Calculated properties

When CsZnF3 (P63/mmc) is calculated with r²SCAN (remark: without LO-TO splitting), the highest-frequency Γ mode without LO–TO splitting is 437 cm⁻¹.
We ran HSE on ReAsTe (Pmn21) and found that its calculated minimum vertical gap between the valence and conduction bands is 0.26 eV and its calculated energy gap including spin-orbit interaction is 0.00 eV.
We ran HSE on KMn2SbSe (I4mm) and found that its calculated energy gap is 1.34 eV.
When AgSn3P4 (Pm-3m) is calculated with GGA-PBEsol, the shear elastic modulus is 48 GPa and the elastic modulus is 122 GPa.
Measurements on FeNi (P4/mmm) find a volume of 11.49 Å³/atom (diffraction). We ran r²SCAN on tetrataenite (FeNi) and found that its volume is 11.2 Å³/atom.
We ran r²SCAN+rVV10 on AgSc2O4H (R-3m) and found that its net spin moment is 0.00 μB per atom.
When Cu2CdSiSe4 (Pmn21) is calculated with r²SCAN, the crystallographic density D_x is 5.40 g/cm3, the energy above the convex hull of competing phases is -3 meV atom⁻¹ and the cohesion energy is 3.43 eV/atom.
We ran GGA-PBEsol on LiPdPtBe (F-43m) and found that its volume is 11.5 Å³/atom.
When CaPdIn2 (Cmcm) is calculated with r²SCAN, the width of the photon-energy range with indefinite permittivity is 0.00 eV, the chroma C* is 1, the color coordinate L* is 77, the CIE a* is 0.00, the CIELAB yellow-blue coordinate b* is -1 and the minimum principal-axis plasma energy ħω_p,min is 4.16 eV.
We ran HSE on BaSrH2I2 (P4mm) and found that its calculated energy gap is 3.72 eV.
When CaZrF6 (Cmme) is calculated with r²SCAN, the net spin moment is 0.00 μB per atom.
We ran PET-OMAD, Reuss's bound at 300 K (on a structure that the potential relaxed and DFT didn't) on CaAgAs (P-62m) and found that its bulk modulus in the Reuss approximation at room temperature computed with a machine-learned force field is 61 GPa.
We ran r²SCAN+D4 on ScGe2F7 (Immm) and found that its volume is 15.6 Å³/atom.
We ran r²SCAN+rVV10 on Zn2(TeO3)Cl2 (P21/m) and found that its lowest Γ-point optical vibrational wavenumber is 29 cm⁻¹, its maximum zone-center phonon frequency with LO-TO splitting is 766 cm⁻¹ and its minimum principal static dielectric constant ε_s,min is 6.93.
We ran r²SCAN on NaCaTi2VSiO10 (C2) and found that its ε_s is 38.6.
We ran r²SCAN on CsKHfCl6 (P21/m) and found that its volume is 30.1 Å³/atom.
When CuGe2P3 (Cc) is calculated with HSE06+D3, the formation energy from the elements is -0.12 eV/atom.
When AuScCl4 (C2/c) is calculated with r²SCAN+rVV10, the crystallographic density D_x is 4.03 g/cm3, the energy above the convex hull of competing phases is 46 meV atom⁻¹ and the cohesion energy is 3.95 eV/atom.
We ran r²SCAN on ScIrSb (Pnma) and found that its width of the photon-energy range with indefinite permittivity is 0.00 eV, its chroma C* is 2, its color coordinate L* is 70, its CIE a* is -2, its CIELAB yellow-blue coordinate b* is -1 and its minimum principal-axis plasma energy ħω_p,min is 2.72 eV.
When SrZnBiSb (I4/mmm) is calculated with r²SCAN+rVV10, the formation energy from the elements is -0.64 eV/atom.
When RaAl4 (I4/mmm) is calculated with r²SCAN, the net spin moment is 0.00 μB per atom.
We ran r²SCAN on delafossite AgTaN2 and found that its electronic contribution to the dielectric constant is 11.60.
We ran r²SCAN on Ca3In2N4 (Pnnm) and found that its calculated energy gap is 1.03 eV.
When Cu2HgI4 (I-4) is calculated with HSE, the formation energy from the elements is -0.40 eV/atom.
Measurements on AlSb (F-43m) find a volume of 28.86 Å³/atom (diffraction). When AlSb is calculated with r²SCAN, the volume is 29.5 Å³/atom.
When KP2N3F2 (P321) is calculated with r²SCAN, the volume is 13.0 Å³/atom.
We ran r²SCAN on CaPtRh2O6 (Cmcm) and found that its calculated minimum vertical gap between the valence and conduction bands is 1.78 eV.
When LiLaBr4 (I41/a) is calculated with r²SCAN+rVV10, the calculated minimum vertical gap between the valence and conduction bands is 3.81 eV.
When Tl2Bi (P-62m) is calculated with linear response in r²SCAN, the λ is 1.10.
Experiment gives MgSe (cubic) a density of 4.2 g/cm³. Experiment gives MgSe (phase not stated) a cohesive energy of 662 kJ/mol (heats of formation). When wurtzite MgSe (P63mc) is calculated with r²SCAN+rVV10, the crystallographic density D_x is 3.29 g/cm3, the energy above the convex hull of competing phases is 19 meV atom⁻¹ and the cohesion energy is 3.71 eV/atom.
When Li(NH3)I (Cmc21) is calculated with vdW-DF-cx, the volume is 16.3 Å³/atom.
We ran r²SCAN+rVV10 on La3Ge2Br2Cl (C2/m) (treated as non-magnetic) and found that its formation energy from the elements is -1.73 eV/atom.